NaLuO2 (R-3m): theory against experiment

### Lattice constant a
| source | value | notes |
|---|---|---|
| r2SCAN | 3.317 Å | calculated |
| PBE | 3.349 Å | calculated |
| HSE06 | 3.33 Å | calculated |
| measured | 3.334 Å | powder XRD |

### Lattice constant c
| source | value | notes |
|---|---|---|
| r2SCAN | 16.44 Å | calculated |
| PBE | 16.71 Å | calculated |
| HSE06 | 16.53 Å | calculated |
| measured | 16.549 Å | powder XRD |
| measured | 16.495 Å | - |